Calculated properties

Compound	Symmetry	Method	Bulk elastic modulus [GPa]	lab value
B4LaNi4	P42/n	DFT (PBE)	182	-
MoRuSi	Pnma	DFT (r2SCAN)	268	-
B3Os2	P63/mmc	DFT (r2SCAN)	356	bulk modulus 396 GPa (equation of state)